With r²SCAN+rVV10, we obtain for AuBaC6 (No. 71) a shear modulus of elasticity of 60 GPa and a modulus of elasticity in tension of 145 GPa.
Calculations on MgYLa2O5Cl (No. 14) with r²SCAN+rVV10 yield a shear modulus of elasticity of 50 GPa and a modulus of elasticity in tension of 127 GPa.
Calculations on MnNi15O16 (No. 2) with r²SCAN+U yield a shear modulus of elasticity of 105 GPa and a modulus of elasticity in tension of 269 GPa.
With r²SCAN+rVV10, we obtain for InLi3O3 (No. 167) a shear modulus of elasticity of 56 GPa and a modulus of elasticity in tension of 145 GPa.
Calculations on Hg4MgSeS4 (No. 4) with r²SCAN+rVV10 yield a shear modulus of elasticity of 14 GPa and a modulus of elasticity in tension of 40 GPa.
With r²SCAN+rVV10, we obtain for VAlPbO5 (No. 144) a shear modulus of elasticity of 17 GPa and a modulus of elasticity in tension of 47 GPa.
With r²SCAN+rVV10, we obtain for magnesite (MgCO3) (No. 167) a shear modulus of elasticity of 74 GPa and a modulus of elasticity in tension of 185 GPa. When it is measured, the shear modulus is 68 GPa (Voigt-Reuss-Hill average of ultrasonic constants) and the Young's modulus is 169.7 GPa (magnesite).
Calculations on Mo2Ba3O7 (No. 139) with r²SCAN yield a shear modulus of elasticity of 67 GPa and a modulus of elasticity in tension of 172 GPa.
With r²SCAN, we obtain for SrCdB8O14 (Pm) a shear modulus of elasticity of 120 GPa and a modulus of elasticity in tension of 281 GPa.
Calculations on Al10MgLi8O20 (No. 2) with r²SCAN yield a shear modulus of elasticity of 115 GPa and a modulus of elasticity in tension of 278 GPa.
With r²SCAN+rVV10, we obtain for CdCu2SiSe2S2 (No. 5) a shear modulus of elasticity of 28 GPa and a modulus of elasticity in tension of 75 GPa.
With r²SCAN, we obtain for ScHoB4 (No. 191) a shear modulus of elasticity of 183 GPa and a modulus of elasticity in tension of 413 GPa.